Calculated properties

According to HSE06@PBE, a sheet of Mo1 S1 Se1 (+1% biaxial strain in its plane) has a computed band gap of 2.17 eV.

At the PBE level, 2H-CuInO2 (+3.6% biaxial strain in the (0001) plane) shows a computed band gap of 0.19 eV.

At the PBE level, Ge3STe2 [I4/mmm] shows a computed band gap of 0.00 eV.

According to HSE06@PBE, Ba1 Hf1 O6 Pb1 Zr1 [Pmmm, #47] has a computed band gap of 4.79 eV.

According to PBE, WGeSiO6 [P2] (-0.8% biaxial strain in the (010) plane) has a computed band gap of 2.82 eV.

According to GW (G0W0 from PBE), w-BN [P6_3mc, #186] (+2% biaxial strain in the (10-10) plane, other dimensions held) has a computed band gap of 6.75 eV. Measurements on unstrained BN (hexagonal layered, P63/mmc) find a band gap of 6.08 eV (two-photon excitation spectroscopy).

According to PBE, Ge3 Ta5 [I4/mcm, #140] (+1.5% biaxial strain in the (001) plane) has a computed band gap of 0.00 eV. Experiment gives unstrained Ge3 Ta5 (α, I4/mcm) a band gap of 0 eV (metallic, no gap).

According to LDA, brannerite-type ZnV2O6 [C2/m, #12] has a computed band gap of 2.01 eV. As measured, ZnV2O6 (C2/m) has a band gap of 2.09 eV (powder, diffuse reflectance).

According to PBEsol, Mo1 Ta1 [Cmmm, #65] (+3.6% shear strain between [100] and [010]) has a computed band gap of 0.00 eV.

At the LAK level, a sheet of ordered PbS0.5Se0.5 shows a computed band gap of 1.92 eV.

According to PBE0@PBE, Li1 Nb1 S3 [R3c, #161] (-1.5% biaxial strain in the (0001) plane) has a computed band gap of 2.36 eV.

At the GLLB-SC level, wurtzite-derived ZnSiN2 (-1% uniaxial strain along [001]) shows a computed band gap of 5.31 eV.

At the HSE06@PBE level, zinc-blende AlN shows a computed band gap of 4.62 eV. Experimentally, AlN (F-43m) has a band gap of 5.4 eV (zincblende, indirect).

At the LDA level, CdPTe3 [C2/m] (-0.75% uniaxial strain along [100]) shows a computed band gap of 0.17 eV.

At the PBEsol level, Ge2 N4 Si1 [P2_1/m, #11] (+3% biaxial strain in the (010) plane) shows a computed band gap of 2.15 eV.

According to GW (G0W0 from PBE), zinc-blende AlSb has a computed band gap of 1.70 eV. Experimentally, it has a band gap of 1.6 eV (zincblende, 0 K).